In2Bi (space group P63/mmc) was studied in DFT-LDA, where its atomic volume equals 26.9 Å^3/atom.
Fe2TiSi (space group Fm-3m) was studied in r2SCAN+rVV10, where its atomic volume equals 11.2 Å^3/atom.
Within r2SCAN+D4, SbS (space group Pbcn) is found to have an atomic volume of 26.1 Å^3/atom.
Hg<sub>3</sub>In (space group #221) was studied in r2SCAN meta-GGA, where its atomic volume equals 25.8 Å^3/atom.
Ca3Al2Si3O12 (space group Ia-3d) was studied in HSE06 hybrid DFT, where its atomic volume equals 10.4 Å^3/atom. When it is measured, the volume is 10.38 Å³/atom (205 K, diffraction).
Within vdW-DF3-opt2, TiTe<sub>3</sub> (space group #11) is found to have an atomic volume of 26.7 Å^3/atom.
orthorhombic BaSi<sub>2</sub> was studied in HSE06 hybrid DFT, where its atomic volume equals 29.1 Å^3/atom. Measurements on BaSi2 (Pnma) find a volume of 29.03 Å³/atom (diffraction).
Within revTPSS, Y<sub>8</sub>OsSi<sub>7</sub>O<sub>28</sub> (space group #8) is found to have an atomic volume of 13.4 Å^3/atom.
Within r2SCAN+rVV10, Mg3Si2O5(OH)4 (space group P31m) is found to have an atomic volume of 9.8 Å^3/atom. When it is measured, the volume is 9.90 Å³/atom (diffraction).
Within r2SCAN meta-GGA, NiRh2InB (space group P4/mmm) is found to have an atomic volume of 13.1 Å^3/atom.
Within r2SCAN meta-GGA, Ti<sub>3</sub>NbIr<sub>2</sub> (space group #65) is found to have an atomic volume of 15.4 Å^3/atom.
InSbO<sub>4</sub> (space group #65) was studied in r2SCAN meta-GGA, where its atomic volume equals 12.3 Å^3/atom.
SrIrIn2 (space group Cmcm) was studied in DFT (PBEsol), where its atomic volume equals 23.5 Å^3/atom.
BeZn<sub>7</sub>In<sub>8</sub>P<sub>8</sub>S<sub>8</sub> (space group #1) was studied in HSE06 hybrid DFT, where its atomic volume equals 22.7 Å^3/atom.
Within r2SCAN meta-GGA, Zr<sub>2</sub>Fe<sub>3</sub>Ir (space group #194) is found to have an atomic volume of 15.2 Å^3/atom.
Within r2SCAN+rVV10, Pr<sub>2</sub>NBrCl<sub>2</sub> (space group #72) is found to have an atomic volume of 25.2 Å^3/atom.
L11 NiCu (space group #166) was studied in r2SCAN+rVV10, where its atomic volume equals 10.8 Å^3/atom.
BaRh<sub>2</sub>Si<sub>2</sub> (space group #14) was studied in r2SCAN meta-GGA, where its atomic volume equals 20.4 Å^3/atom.
HgPt<sub>2</sub>S<sub>3</sub> (space group #164) was studied in r2SCAN meta-GGA, where its atomic volume equals 19.4 Å^3/atom.
Within r2SCAN meta-GGA, Ag<sub>2</sub>HgSiSe<sub>4</sub> (space group #121) is found to have an atomic volume of 25.8 Å^3/atom.
Within r2SCAN meta-GGA, PrFe<sub>4</sub>B<sub>4</sub> (space group #86) is found to have an atomic volume of 11.0 Å^3/atom.
Within r2SCAN meta-GGA, BiInO4 (space group P2/c) is found to have an atomic volume of 13.1 Å^3/atom.
MgIr<sub>2</sub>O<sub>6</sub> (space group #162) was studied in r2SCAN meta-GGA, where its atomic volume equals 11.1 Å^3/atom.
Ta<sub>4</sub>Nb<sub>4</sub>Mo (space group #139) was studied in r2SCAN meta-GGA, where its atomic volume equals 17.7 Å^3/atom.